Calculated properties

TaNbAsN (Pmm2); vdW-DF3-opt1; V/N: 14.1 Å^3/atom
Ga2AlAs3 (gallium aluminum arsenide) (Cmc21); PET-OMat-S (machine-learned potential); incompressibility: 62 GPa
intermetallic TiCo5 (P-62m); r²SCAN (remark: doubtful); formation energy per atom: -0.04 eV per atom
Hg4SSe2Te (C2/m); r²SCAN; electronic DOS in a window of about ±0.2 eV centered on the Fermi energy: 0.393 states/eV per atom
Mo2Ge (molybdenum germanide) (P4/nmm); HSE; computed Eg: 0.00 eV
2H-tungsten diselenide; DD-r2SCANH; computed Eg: 1.44 eV [experimental value: band gap 1.16 eV (single crystal, indirect, photocurrent spectroscopy)]
KAlC2O6 (R-3); SevenNet-0 (machine-learned potential); formation energy per atom: -1.98 eV per atom
intermetallic ZrNbZn (I4mm); GGA-PBEsol; formation energy per atom: -0.05 eV per atom
RaP2O6 (P-31m); r²SCAN (remark: doubtful); directionally averaged hole effective mass (harmonic mean): 2.905 m_0
LaMn2Si2 (lanthanum manganese silicide) (I4/mmm); HSE; net spin moment: 1.65 μB/atom [experimental value: net moment 0.688 μB/atom (give or take 0.08, the ferromagnetic component of a canted order, at 3 K, by neutron diffraction, on a powder)]
intermetallic ScCdPt4 (F-43m); MACE-MPA-0 (machine-learned potential); V/N: 17.7 Å^3/atom
lanthanum oxybromide (P4/nmm); DSH; computed Eg: 6.35 eV [experimental value: optical gap 5.35 eV (powder, diffuse reflectance edge)]
ZnAs2 (Pna21); HSE; density: 5.027 g/cm3; average distance from each atom to its closest neighbor: 2.424 angstrom; a-axis lattice constant: 9.758 angstrom; b lattice parameter: 5.418 angstrom; cell length c: 5.379 angstrom; mean distance between the arsenic site and the 4 closest atoms: 2.455 angstrom [experimental value: ZnAs2 (monoclinic, P21/c): density 4.94 g/cm³]
Ba2SrV2O8 (barium strontium vanadium oxide) (R-3m); r²SCAN; directionally averaged hole effective mass (harmonic mean): 2.586 m_0
BaSrZn2In2 (P-3m1); r²SCAN; minimum optical phonon frequency ω_min at the Γ point (imaginary modes negative): 59.02 1/cm
intermetallic MoNiSn (P63/mmc); GGA-PBEsol; resistivity–mean free path product in the basal plane: 9.958 10⁻¹⁶ Ω m²; c-axis resistivity scaling figure of merit (ρ0λ): 8.817 10⁻¹⁶ Ω m²; Poisson's ratio νH in the Hill approximation: 0.331; longitudinal sound velocity vl (polycrystalline): 5.444 km s⁻¹; S-wave velocity of the polycrystalline material: 2.735 km s⁻¹; elastic-constant Debye temperature TD: 369.2 K